formula  space group  case  functional  remark  result  measured
Ga3AlAsSb2P  Pm, no. 6  -  r2SCAN  without LO-TO splitting  highest optical phonon frequency at Γ 407 cm⁻¹  -
InAlP2  I-42d, no. 122  (001) biaxial strain, ε = -3%  PBEsol  without LO-TO splitting  highest optical phonon frequency at Γ 459 cm⁻¹  -
Cd3Zn2Se2Te3  R3m, no. 160  (0001) biaxial strain, ε = -0.75%  r2SCAN  -  E(ε) − E(0) 0.927 meV/atom; half-trace of the in-plane stress tensor (compression negative) -0.670 GPa  -
Ga3AlPAs3  R3m, no. 160  under an applied pressure of 2 GPa  PBEsol  -  computed minimum vertical band gap 1.102 eV  -
ZrSiNbN3  P3m1, no. 156  -  HSE12s  -  near-Fermi-level density of states (DOS, window half-width ≈ 0.2 eV) 0.235 states/eV per atom  -
ZrPtGa  P63/mmc, no. 194  uniaxial strain ∥ [11-20]: +0.75%  HSE06  -  min. optical phonon freq. at Γ (imag. as negative) 50.46 cm⁻¹  -
Y3LuCo4  Cm, no. 8  under an applied pressure of 2.5 GPa  PBEsol  without LO-TO splitting  highest optical phonon frequency at Γ 269 cm⁻¹  -
KYSe2  P-3m1, no. 164  -  PET-OMAD-S+D3(BJ) (machine-learned potential)  -  formation energy -1.8 eV per atom  -
Cu3BiTe4  I4/mmm, no. 139  -  HSE06  -  computed band gap 0.0 eV  -
InPS4  I-4, no. 82  uniaxial strain ∥ [001]: +1.5%  TM  -  computed band gap 2.5 eV  unstrained InPS4 (I-4): band gap 3.44 eV
SrAl2Se4  I422, no. 97  -  HSE06+BSE  -  BSE refractive index at 589 nm 2.561  -
B5N4As  I-4  -  PBEsol  without LO-TO splitting  highest optical phonon frequency at Γ 1008 cm⁻¹  -
Sc2MnOs2Sn  P-3m1, no. 164  -  r2SCAN+rVV10  -  atomic volume 17 Å^3/atom  -
Zr6InAl  Pm-3, no. 200  -  r2SCAN  -  room-temperature resistivity 69 μΩ·cm  -
Cd4HgZnS6  P3m1, no. 156  using the Cd4HgZnSe6 cell parameters  Stillinger-Weber (force field)  -  min. optical phonon freq. at Γ (imag. as negative) 36.15 cm⁻¹  -
InGa2AlO6  R-3  -0.75% biaxial strain in the (0001) plane  r2SCAN  -  atomic volume 10 Å^3/atom  -
K2PtAs2  Cmcm, no. 63  using the K2PtP2 cell parameters  optPBE-vdW  without LO-TO splitting  highest optical phonon frequency at Γ 271 cm⁻¹  -
AgHSe  Aem2, no. 39  -  HSE06+D3(BJ)  doubtful: it relaxed to a cell whose proportions differ from the given one's by over 8%  bulk modulus B0 18 GPa  -
SrAgO2  P4/mmm, no. 123  -  PBEsol  -  Debye temperature from elastic constants 387.7 K  -
Bi3SbNb4O16  P1, no. 1  -  r2SCAN  doubtful  mh* (harmonic average over directions) 2.031 m_e  -
alpha-WP2  -  uniaxial strain ∥ [100]: +1.5%  r2SCAN  -  computed band gap 0.0 eV  unstrained WP2 (Cmc21): band gap 0 eV (a metal, no gap)
PSF3  Pmn21, no. 31  under an applied pressure of 1 GPa  HSE06+D3  -  computed band gap 6.1 eV  -
Ba2CuO3  Immm  +1% uniaxial strain along [001]  HSE03  -  computed band gap 0.0 eV  -
La2CoSn  R3m, no. 160  (11-20) biaxial strain, ε = -0.8%  r2SCAN  -  strain component in the direction normal to (11-20) 0.685 %  -